Experimentally, Ge3Si7 (alloy, Fd-3m) has a highest zone-centre phonon of 499 cm⁻¹ (film, Raman).
Q: What does MACE-MPA-0 (machine-learned potential) give for Ge3Si7 [R3m] (remark: without LO-TO splitting)?
A: The highest zone-center phonon frequency is 413 cm-1.

Task: estimate the DFT-PBEsol result for Cs2PdS2 [Immm].
Answer: calculated band gap 1.0 eV

Q: What does DFT-PBEsol give for Nb2Zn [P4/nmm]?
A: The calculated band gap is 0.0 eV.

Task: estimate the DFT-HSE06 result for CaAgCuSi2 [I-4m2] (pressure: 1.5 GPa).
Answer: volume 18 Å³/atom

Q: What does DFT-HSE06 give for Ti2GeSi [Pmma]?
A: The volume is 17 Å³/atom.

Q: What does DFT-PBEsol give for Hf2CSe [R3m] (remark: without LO-TO splitting)?
A: The highest zone-center phonon frequency is 585 cm-1.

Q: What does DFT-PBEsol give for Sr3Ca3GeS8 [R-3m]?
A: The volume is 25 Å³/atom.

Q: What does TASK give for InGa3N3As [Cm]?
A: The density of states within about 0.2 eV of the Fermi level is 0.025 states/eV per atom.

Task: estimate the DFT-r2SCAN result for Y2SSeH2 [P-3m1].
Answer: lattice constant a 3.804 Å, lattice constant c 7.635 Å, density 5.049 g/cm³ and mean distance to the nearest neighbour 2.432 Å

Task: estimate the PBEsol+DMFT result for FeMnNi [I4mm].
Answer: largest lasting moment of a d shell in the paramagnet 1.050 μB, largest instantaneous moment of a d shell 2.308 μB and mass enhancement of the quasiparticles 2.275

Task: estimate the DFT-r2SCAN result for delafossite CuAlO2 [R-3m].
Answer: elastic constant C44 41.66 GPa, Poisson's ratio (Hill average) 0.296, longitudinal speed of sound in a polycrystal 7.747 km/s, transverse speed of sound in a polycrystal 4.168 km/s and elastic Debye temperature 645.2 K

Task: estimate the DFT-PBEsol result for HfZr4Ga [P4/mmm].
Answer: density of states within about 0.2 eV of the Fermi level 1.067 states/eV per atom, shear modulus (Hill average) 35.74 GPa, Young's modulus (Hill average) 96.32 GPa, elastic constant C11 161.7 GPa, elastic constant C12 59.02 GPa and elastic constant C13 92.85 GPa